First-principles data

TaCo2Al in Fm-3m, -0.5% biaxial strain in the (001) plane by PBEsol+SOC => density of states within about 0.2 eV of the Fermi energy 0.489 states/eV per atom, maximum local spin moment 0.952 μB, maximum absolute local orbital moment 0.053 μB; vs experiment: unstrained TaCo2Al (Fm-3m): ordered moment 0.75 μB (for Co)
MnCu4Al5 in P4/mmm, on the lattice of MnCu4Zn5 by rSCAN => density of states within about 0.2 eV of the Fermi energy 0.333 states/eV per atom, maximum local spin moment 2.704 μB
tetragonal Fe2CsSb2 in I4/mmm by DFT (PBEsol) => density of states within about 0.2 eV of the Fermi energy 0.524 states/eV per atom, near-E_F spin polarization 33.09 %, elastic stiffness coefficient c11 44.79 GPa, elastic stiffness coefficient c12 58.54 GPa, elastic stiffness coefficient c13 37.82 GPa, elastic stiffness coefficient c33 65.89 GPa
rhombohedral BiHf2N in R3m by LAK => density of states within about 0.2 eV of the Fermi energy 0.440 states/eV per atom, Fermi-surface average of v_F 5.578 10⁵ m/s
Ti4CoAl3 in Cm by SOGGA11 => density of states within about 0.2 eV of the Fermi energy 0.971 states/eV per atom
monoclinic In2Ni2Sr in C2/m by LDA+U => density of states within about 0.2 eV of the Fermi energy 0.645 states/eV per atom
orthorhombic CuSrBaP2 in Cmc2_1 by hybrid DFT (HSE06) => density of states within about 0.2 eV of the Fermi energy 0.411 states/eV per atom
rhombohedral CuPtZr3Hf3 in R3 by optPBE-vdW => density of states within about 0.2 eV of the Fermi energy 1.239 states/eV per atom
monoclinic HfTi2S4Se2 in Cm, at 4 GPa by r2SCAN+D3(BJ) => density of states within about 0.2 eV of the Fermi energy 0.096 states/eV per atom
PdCo2Pt5Ni2 in P2/m by DFT-LDA => density of states within about 0.2 eV of the Fermi energy 1.251 states/eV per atom, near-E_F spin polarization -44.03 %, maximum local spin moment 1.808 μB
layered NiLiO2, at 4 GPa by DFT (PBEsol) => density of states within about 0.2 eV of the Fermi energy 0.597 states/eV per atom, Fermi-surface average of v_F 1.670 10⁵ m/s, near-E_F spin polarization 99.90 %, maximum local spin moment 0.734 μB
hexagonal PtCoFe2 in P-6m2 by DFT (r2SCAN) => density of states within about 0.2 eV of the Fermi energy 0.911 states/eV per atom, Fermi-surface average of v_F 2.855 10⁵ m/s, near-E_F spin polarization -68.67 %, maximum local spin moment 2.989 μB
tetragonal InAlMn2 in P4/mmm by HISS => density of states within about 0.2 eV of the Fermi energy 0.289 states/eV per atom, near-E_F spin polarization 2.00 %, maximum local spin moment 4.490 μB
Heusler Co2VSi by PBEsol+SOC => density of states within about 0.2 eV of the Fermi energy 1.168 states/eV per atom, maximum local spin moment 0.951 μB, maximum absolute local orbital moment 0.022 μB
rhombohedral NbRu4C3N2 in R-3m by DFT (PBEsol) => density of states within about 0.2 eV of the Fermi energy 0.830 states/eV per atom
ZrPd5Ga in P4/mmm, +2% uniaxial strain along [001], other dimensions held by DFT-LDA => density of states within about 0.2 eV of the Fermi energy 0.179 states/eV per atom
orthorhombic AlGaFe in Pmmm by rMS-RPBEl => density of states within about 0.2 eV of the Fermi energy 0.520 states/eV per atom, Fermi-surface average of v_F 4.759 10⁵ m/s, near-E_F spin polarization -31.25 %, maximum local spin moment 0.718 μB
trigonal SnTi2Se6 in P-31m, at 1 GPa by HLE17 => density of states within about 0.2 eV of the Fermi energy 0.245 states/eV per atom
tetragonal Ag6SrSi2 in P4/mmm, on the lattice of CaAg6Si2 by DFT-LDA => density of states within about 0.2 eV of the Fermi energy 0.283 states/eV per atom
trigonal CSe2 in P-3m1 by mBEEF => density of states within about 0.2 eV of the Fermi energy 0.601 states/eV per atom, Fermi-surface average of v_F 6.027 10⁵ m/s
Zr4P3O in Cmmm by DFT (PBEsol) => density of states within about 0.2 eV of the Fermi energy 0.516 states/eV per atom
hexagonal HgO in P6_3mc by DFT-LDA => density of states within about 0.2 eV of the Fermi energy 0.089 states/eV per atom
orthorhombic Au3SrBa in Amm2, at 4 GPa by SOGGA => density of states within about 0.2 eV of the Fermi energy 0.459 states/eV per atom
hexagonal ZrSe in P6_3/mmc by DFT-LDA => density of states within about 0.2 eV of the Fermi energy 0.357 states/eV per atom, Fermi-surface average of v_F 3.809 10⁵ m/s